Simulation summary

[r²SCAN+rVV10] zirconium trisulfide (ZrS3) in P2_1/m, no. 11, -1% biaxial strain in the (001) plane: calculated band gap = 1.3 eV [observed: unstrained ZrS3 (ZrSe3 type, P21/m): optical gap = 2.2 eV (optical absorption)]
[DFT-PBEsol] ScBiAl2O6 in P4/mmm: electron effective mass = 0.54 m_e
[PET-OMat-S (machine-learned potential)] Sc2Ta2Al3 in P6/mmm, no. 191, +1% biaxial strain in the (0001) plane, other dimensions held: energy relative to the unstrained cell = 3.069 meV/atom, mean in-plane stress, positive in tension = 2.607 GPa
[DFT-HSE06] cubic potassium niobate: calculated smallest direct gap = 3.461 eV
[DFT-PBEsol] NaLiCr2F8 in Immm, no. 71: magnetic moment = 0.5 μB/atom
[DFT-PBEsol] Mn2Co2N in Cmmm, no. 65: magnetic moment = 1.4 μB/atom
[DFT (LDA)] cubic perovskite lead zirconate: formation energy = -2.8 eV/atom
[DFT (LDA)] NaV2O4 in Fd-3m, no. 227: largest spin moment on one atom = 1.073 μB
[DFT-PBE] InAlCdO4 in R3m, no. 160, on the lattice of InAlZnO4: lowest optical phonon at the zone centre (negative if imaginary) = 58.52 cm⁻¹
[DFT-PBEsol] RbLuSe2 in R-3m, no. 166, -1.5% uniaxial strain along [0001]: energy relative to the unstrained cell = 1.281 meV/atom, uniaxial stress, positive in tension = -0.950 GPa
[DFT-PBEsol] cubic perovskite potassium tin iodide in Pm-3m, no. 221 (remark: doubtful: the gap is so narrow that the bands may be crossed or inverted): calculated band gap = 0.1 eV
[GW (G0W0 from PBE)] MgCd2Se2Te in P3m1, no. 156: calculated band gap = 1.4 eV
[DFT-r2SCAN] WMoNi5Ir in Amm2, no. 38, on the lattice of WMoRu5Ir: mean distance to the nearest neighbour = 2.607 Å, mean distance from the Ni site to its 12 nearest neighbours = 2.715 Å
[DFT-PBEsol] ordered Ta0.25Nb0.75Co2 in P3m1, no. 156, spins ferromagnetic: volume = 12 Å³/atom
[DFT-PBEsol] ThOs2B2 in Fddd, no. 70 (remark: without LO-TO splitting): highest zone-center phonon = 821 cm-1
[r²SCAN+D3(BJ)] Mo4SSeTe6 in Pm, -0.5% uniaxial strain along [010]: electron effective mass = 0.83 m_e
[DFT-PBEsol] delafossite copper indium oxide in R-3m, no. 166, +1.5% biaxial strain in the (11-20) plane: strain normal to the (11-20) plane = -1.486 %
[PBEsol+D3(BJ)] LiGa3 in Pm-3m, no. 221, on the lattice of LiAl3 (remark: without LO-TO splitting): highest zone-center phonon = 341 cm-1
[PBE+D3(BJ)] V2SSe2 in P-3m1, no. 164, at 2 GPa (remark: doubtful: the run may have ended in a false, metastable or unconverged electronic or spin state): volume = 20 Å³/atom
[optB88-vdW] TiAlAs in Fdd2, no. 43, +1.2% biaxial strain in the (001) plane: volume = 16 Å³/atom
[PBE+D3(BJ)] NbWS4 in P-6m2, no. 187, +2% biaxial strain in the (0001) plane: strain normal to the (0001) plane = -0.424 %
[GLLB-SC] ordered Mg0.5Zn0.5Se in P3m1, no. 156: hole mass (harmonic mean over directions) = 0.425 m_e
[DFT-PBEsol] ordered AlP0.5Sb0.5 in R3m, no. 160, +1.6% biaxial strain in the (0001) plane: lowest optical phonon at the zone centre (negative if imaginary) = 70.64 cm⁻¹
[AM05] yttrium tantalate (YTaO4) in P2_1/c, no. 14 (remark: doubtful: it includes the strain energy of another functional's geometry): formation energy = -3.2 eV/atom [observed: YTaO4 (M' monoclinic, P2/c): formation enthalpy = -2067 kJ/mol (powder, 298 K, oxide melt solution calorimetry with literature oxide enthalpies)]
[DFT-PBEsol] LiZn4PBi2 in P4/mmm, no. 123, at 4.5 GPa: change in volume = -10.46 %
[PET-OMAD-S+D3(BJ) (machine-learned potential)] Bi2SSeTe in R3m, no. 160: elastic constant C44 = 38.63 GPa
[DFT-PBE] TaNbC in P3m1, no. 156: formation energy = -0.6 eV/atom
[DFT-PBEsol] Ge2SnSiO8 in Pm, no. 6, +1% biaxial strain in the (001) plane, other dimensions held: electron effective mass = 0.23 m_e
[DFT (LDA)] AuGaCl4 in C2/m, no. 12 (remark: doubtful): hole mass (harmonic mean over directions) = 3.094 m_e
[HSE06@PBE] NaCl-type potassium iodide, at 4 GPa: calculated band gap = 5.4 eV [observed: KI (rocksalt, Fm-3m) at ambient pressure: band gap = 6.2 eV]
[DFT-PBE] Pb2SnTiO6 in Pmm2, +2.25% shear strain between [100] and [010]: calculated band gap = 1.9 eV
[DFT-PBE] Hf5MnBi2 in I4/mcm, no. 140: lattice constant a = 11.13 Å, lattice constant c = 5.695 Å